Calculated properties

Formula; Symmetry; Case; Functional; Result; lab value
chalcopyrite CuGaSe2; -; pressure: 1 GPa; DFT-HSE06; theoretical Eg^dir 1.425 eV; CuGaSe2 (I-42d) at ambient pressure: band gap = 1.68 eV (bulk)
NaLi3TiS4; P-43m; -; DFT-HSE06; theoretical Eg^dir 3.976 eV; -
CuCd2GaTe4; I-42m; -; r²SCAN0; theoretical Eg^dir 2.104 eV; -
BeHg4Se5; #82; -; DFT-HSE06; "theoretical Eg^dir 0.592 eV; directional harmonic mean hole mass ⟨1/mh*⟩⁻¹ 0.136 m_e"; -
RbNaAuAs; #40; -; DFT (LDA); theoretical Eg^dir 1.036 eV; -
ZnV2O6; #38; -; LDA+U; theoretical Eg^dir 2.083 eV; ZnV2O6 (C2/m): smallest direct gap = 2.6 eV (powder, diffuse reflectance)
ordered Sn0.25Si0.25Ge0.5; #115; ε_biax = -1.5% in the (001) plane; PBE0; theoretical Eg^dir 1.490 eV; -
zincblende CdSe; #216; under biaxial strain of +2% in the (110) plane, other dimensions fixed; DFT-HSE06; "theoretical Eg^dir 1.349 eV; strain energy Es 7.477 meV/atom; mean in-plane stress σ∥ (positive = tensile) 2.124 GPa"; unstrained CdSe (zincblende, F-43m): band gap = 1.7 eV (300 K)
Ge3TiO8; #47; -; DFT-HSE06; theoretical Eg^dir 3.036 eV; -
LiN3; R-3m; -; DFT-HSE06; theoretical Eg^dir 5.683 eV; -
ordered RbAu3Se1.5S0.5; #8; -; RS-DDH; theoretical Eg^dir 2.280 eV; -
CsRbHCl; #160; ε_biax = +0.8% in the (0001) plane; DFT-HSE06; "theoretical Eg^dir 4.504 eV; strain energy Es 0.271 meV/atom; mean in-plane stress σ∥ (positive = tensile) 0.152 GPa"; -
ordered In0.25Ga0.75P0.5As0.5; #160; under +1.12% shear between [0001] and [1-100]; DFT-PBEsol; theoretical Eg^dir 0.164 eV; -
AgRhGeS4; #74; -; DFT-HSE06; theoretical Eg^dir 1.561 eV; -
CsRbCaH4; #107; -; PBE0; theoretical Eg^dir 4.958 eV; -
BS; #164; -; evGW0@r²SCAN; theoretical Eg^dir 4.905 eV; -
Ca4PSbO; I4mm; -; DFT-r2SCAN; theoretical Eg^dir 1.676 eV; -
Al2CO; #115; ε_biax = +2% in the (001) plane; DFT-r2SCAN; theoretical Eg^dir 2.036 eV; -
CsN3; #123; -; DFT-PBEsol; theoretical Eg^dir 3.902 eV; -
Sc2S3; R-3c; -; DD-r²SCANH; theoretical Eg^dir 2.978 eV; Sc2S3 (Fddd): band gap = 2.53 eV (powder, diffuse reflection spectroscopy)
Ge2N2O; #36; uniaxially strained by -1% along [010]; DFT-HSE06; theoretical Eg^dir 4.588 eV; -
BaSi4O9; C2; -; DFT-HSE06; theoretical Eg^dir 6.207 eV; -
ordered PbHg0.5Zn1.5O3; #156; -; DFT-HSE06; "theoretical Eg^dir 1.352 eV; directional harmonic mean hole mass ⟨1/mh*⟩⁻¹ 2.528 m_e"; -
MgS2; #205; ε_biax = +2% in the (001) plane; vdW-DF3-opt2; theoretical Eg^dir 2.438 eV; -